DFT results

compound	space group	case	method	remark	result	observed
AlAs₄B₃	R3m	+2% uniaxial strain along [1-100]	HSE06	-	mean transverse strain ε_trans -0.281 %	-
Sc2NiAg	P4/mmm	-	PBEsol	-	DOS near E_F (about ±0.2 eV) 0.740 states/eV per atom; mean Fermi speed 4.803 10⁵ m/s	-
CoGeSi	Pnma	+1% uniaxial strain along [010]	PET-OMat-S (machine-learned potential)	-	strain energy 0.605 meV atom⁻¹; uniaxial tensile stress (negative in compression) 1.297 GPa	-
CGaMnV	P-3m1	-	HSE06	-	DOS near E_F (about ±0.2 eV) 0.421 states/eV per atom; DOS spin polarization near E_F 8.77 %; maximum local spin moment 2.828 Bohr magnetons	-
AsFSe	P6₃mc	-	BLYP	doubtful: it relaxed to a cell whose proportions differ from the given one's by over 8%; without LO-TO splitting	maximum zone-center phonon frequency (no LO-TO splitting) 299 cm⁻¹	-
HfRhP	Pnma	-	PET-OMat-S (machine-learned potential)	-	K_0 206 GPa	-
Eu₂N₂O₂Si	P-3m1	-	PBEsol	-	crystallographic density D_x 5.946 g/cm3; average nearest-neighbour interatomic distance 1.986 Å; cell parameter a 3.763 Å; length of lattice vector c 8.930 Å; avg. NN distance at the Si site (2 neighbors) 1.609 Å	-
HfZrSn2As2	P4mm	-	r2SCAN	-	formation energy from the elements -0.6 eV per atom	-
HfS₂Se₂Sn	C2/m	-	r2SCAN+rVV10	-	K_0 32 GPa	-
chalcopyrite AlCuSe₂	-	-	MS-B86bl	-	average electron effective mass 0.14 m₀	-
ScHfP2	R-3m	-	LDA	-	DOS near E_F (about ±0.2 eV) 0.351 states/eV per atom; mean Fermi speed 6.737 10⁵ m/s	-
H₄I₃NSn	R3	-	r2SCAN	-	average electron effective mass 0.46 m₀	-
NbMn2Te6	C2/m	+1.6% biaxial strain in the (010) plane	rVV10	-	cell parameter a 15.29 Å; length of lattice vector b 3.755 Å; length of lattice vector c 9.104 Å; crystallographic density D_x 6.532 g/cm3; average nearest-neighbour interatomic distance 2.691 Å; shortest Mn–X distance (X in the first shell) 2.659 Å	-
ordered Sr₀.₅Ca₀.₅O	P-3m1	P-3m1 order with 12% unlike pairs	MACE-MPA-0 (machine-learned potential)	-	configurational energy relative to the ordered P-3m1 structure containing 25% unlike pairs -0.497 meV atom⁻¹	-
Ti2MoCoIr2Si3	Amm2	-	r2SCAN-L	-	DOS near E_F (about ±0.2 eV) 0.712 states/eV per atom	-
Ge₂Pb₃RuY₃	P-62m	-	PET-MAD-S 1.6 (machine-learned potential)	-	K_0 76 GPa	-
BiIrTe	Pmn2₁	-	r2SCAN	-	formation energy from the elements -0.3 eV per atom	-
RbCrS2O8	P-3	-	HSE06	-	magnetic moment 0.2 μB per atom	saturation moment per atom = 0.25 μB (powder, 1.8 K, magnetisation against field)
InMn₂Ta	P4/mmm	spins ferromagnetic	LDA	-	DOS near E_F (about ±0.4 eV) 0.973 states/eV per atom; DOS spin polarization near E_F -44.38 %; maximum local spin moment 1.161 Bohr magnetons	-
AgBa₂F₂LiTe₂	P-4m2	-	r2SCAN	-	directionally averaged hole effective mass (harmonic mean) 0.572 m₀	-
Al₄C₆Nb₃	R-3m	-	SOGGA11	-	theoretical bandgap energy 0.0 eV	-
C2N2Te3	Pnma	+3.6% biaxial strain in the (100) plane	r2SCAN+D3(BJ)	-	theoretical bandgap energy 1.8 eV	-
HfIrSi	P-62m	-	PBEsol	-	average volume per atom 15 Å³/atom	-
inverse Heusler CoMn₂Si	-	-	OFR2	doubtful	DOS near E_F (about ±0.2 eV) 0.665 states/eV per atom; mean Fermi speed 1.609 10⁵ m/s; DOS spin polarization near E_F 99.98 %; maximum local spin moment 2.655 Bohr magnetons	-